Crystal  Symmetry  System  Theory  Result  observed
monoclinic Sm2(CN2)3 (100) surface  C2/m, no. 12  -  r2SCAN+rVV10  surface energy 0.63 J/m²  -
ilmenite-type MnSnO3  R-3  -  r2SCAN+U  volume 12.1 Å³ per atom  volume 12.02 Å³/atom (diffraction)
Mn6GeSi  P4/mmm  -  r2SCAN  volume 12.4 Å³ per atom  -
CuMnO2  C2/m  -  r2SCAN+rVV10  largest atomic moment 3.25 μB; magnetisation 0.00 T; lead of parallel spins over the best other order -52 meV per magnetic atom  ordered moment 3.03 μB (for Mn, roughly, at 4 K, by neutron diffraction, on a powder)
monoclinic InGa2P3  Cc, no. 9  -  HSE06 with spin-orbit coupling where it matters, averaged at 300 K, over all directions  mean hole mass in HSE06 0.51 mₑ  -
hexagonal Hf3ZnC2  P63/mmc, no. 194  -  r2SCAN+rVV10  density 11.58 g/cm³; energy above competing phases 58 meV/atom; cohesive energy 7.01 eV/atom; states at Fermi level 0.27 per eV per atom  -
triclinic CrVMoO7  P-1, no. 2  ion: Cu, by: interstitial, directions: 1  a search for hops corrected in HSE06 (with a learned potential, which alone relaxed some or all structures)  migration barrier for interstitial Cu along the easiest path, by HSE06 1.421 eV  -
ScFe4Al8  I4/mmm  (100) surface  RPBE  adsorption energy of O by RPBE -1.748 eV  -
monoclinic Ba5Co5O14  C2, no. 5  -  r2SCAN+U  calculated band gap 1.23 eV  -
monoclinic Ba2Cu2HfSe5  C2/m, no. 12  -  r2SCAN  volume 25.1 Å³ per atom  -
triclinic CoMo3Sb4O4F36  P1, no. 1  -  HSE06  calculated least direct gap 2.94 eV  -
Zr3SiO8  I-42m  -  the study of doping limits (r2SCAN, against HSE06's band edges)  p-type doping limit above the valence-band top 1.41 eV  -
orthorhombic FePO4 (iron phosphate)  Pbca, no. 61  -  r2SCAN+U  net moment 0.00 μB per atom  -
CrB-type scandium monosilicide  -  -  revTPSS  density 3.41 g/cm³; states at Fermi level 0.51 per eV per atom  density 3.36 g/cm³ (CrB type)
L12 Pt3Ag  -  -  r2SCAN  density 18.42 g/cm³; energy above competing phases 44 meV/atom; cohesive energy 4.97 eV/atom; states at Fermi level 0.81 per eV per atom  -
monoclinic Sr2BeO3  C2/c, no. 15  -  HSE06  calculated least direct gap 5.33 eV  -